At the GW (G0W0 from r2SCAN) level, the Pt_Ta defect in β-TaNO in P21/c, no. 14 (1 in 8) shows a calculated widest band gap in the vicinity of the Fermi level of 1.231 eV and a calculated HOMO-LUMO gap of 1.231 eV. Experimentally, undoped TaNO (P21/c) has a band gap of 2.5 eV.

According to HSE06, a neutral Ga vacancy (site 2 of 3) in Ga3Al3PAs5 in P1 (24-atom cell) (remark: doubtful: the moment doesn't fit the electron count, so bands are partly filled on this k-mesh) has a calculated widest band gap in the vicinity of the Fermi level of 1.040 eV, a calculated HOMO-LUMO gap of 0.000 eV, a total spin magnetic moment of the cell of 1.25 μB and a max. atomic spin moment ms of 0.284 μB.

According to HSE06, Ba2SiSe4 in Ama2, no. 40 has a calculated widest band gap in the vicinity of the Fermi level of 3.527 eV and a calculated HOMO-LUMO gap of 3.527 eV.

According to HSE06, ordered In0.2Al0.8Sb in I-4m2, no. 119 has a calculated widest band gap in the vicinity of the Fermi level of 1.638 eV and a calculated HOMO-LUMO gap of 1.638 eV.

According to HSE06, Pb15GaS8Te8 in Cm, no. 8 has a calculated widest band gap in the vicinity of the Fermi level of 0.254 eV and a calculated HOMO-LUMO gap of 0.000 eV.

At the HSE06 level, the Hg_Na defect in cesium sodium selenide CsNaSe in P4/nmm, no. 129 (1 in 8) shows a calculated widest band gap in the vicinity of the Fermi level of 1.607 eV and a calculated HOMO-LUMO gap of 0.000 eV.

At the DD-r2SCANH level, the manganese chromium aluminum oxide MnCrAlO4 in Imma, no. 74 shows a calculated widest band gap in the vicinity of the Fermi level of 4.276 eV, a calculated HOMO-LUMO gap of 4.276 eV and a max. atomic spin moment ms of 4.243 μB.

According to r2SCAN50, the neutral Se_S defect (site 5 of 6) in Sn3HfS6Se2 in P3m1, no. 156 (36-atom cell) has a calculated widest band gap in the vicinity of the Fermi level of 3.530 eV and a calculated HOMO-LUMO gap of 3.530 eV.

According to HISS, the neutral V_Sr defect (6-fold site) in strontium hafnium oxide Sr4HfO6 in R-3c, no. 167 (44-atom cell) has a calculated widest band gap in the vicinity of the Fermi level of 5.263 eV, a total spin magnetic moment of the cell of 2 μB and a max. atomic spin moment ms of 0.335 μB.

According to mBJ, ordered In0.8Ga0.2As in Cm, no. 8 has a calculated widest band gap in the vicinity of the Fermi level of 0.652 eV and a calculated HOMO-LUMO gap of 0.652 eV. Measurements on In0.8Ga0.2As (alloy, zinc blende, F-43m) find a band gap of 0.51 eV (film, 300 K, photoluminescence).

At the HSE06 level, the Co_Ni defect (site 2 of 2) in magnesium nickel oxide MgNi4O8 in R-3m, no. 166 (1 in 8) shows a calculated widest band gap in the vicinity of the Fermi level of 0.876 eV, a calculated HOMO-LUMO gap of 0.000 eV, a total spin magnetic moment of the cell of 3 μB and a max. atomic spin moment ms of 1.707 μB.

At the HSE06 level, Ba2Se3S in P1 shows a calculated widest band gap in the vicinity of the Fermi level of 1.763 eV and a calculated HOMO-LUMO gap of 1.763 eV.

At the vdW-DF-cx level, Hg substituting for In (site 1 of 2) in In3AlP2As2 in Amm2 (8.33% Hg) shows a calculated widest band gap in the vicinity of the Fermi level of 0.334 eV and a calculated HOMO-LUMO gap of 0.000 eV.

According to r2SCAN+D3(BJ), the Na_Sr defect in strontium yttrate in Cmcm, no. 63 (16.7% Na) has a calculated widest band gap in the vicinity of the Fermi level of 3.668 eV and a calculated HOMO-LUMO gap of 0.000 eV. As measured, undoped SrY2O4 (Pnma) has a band gap of 6.1 eV (vacuum-ultraviolet reflectance).

At the PBE0 level, S substituting for O in Ca3SiO in Imma (1 in 6) shows a calculated widest band gap in the vicinity of the Fermi level of 1.373 eV and a calculated HOMO-LUMO gap of 1.373 eV. Measurements on undoped Ca3SiO (Imma) find a band gap of 0.87 eV (powder, diffuse reflectance).

According to HSE06, Cs3TeO4F in P-43m, no. 215 has a calculated widest band gap in the vicinity of the Fermi level of 5.119 eV and a calculated HOMO-LUMO gap of 5.119 eV.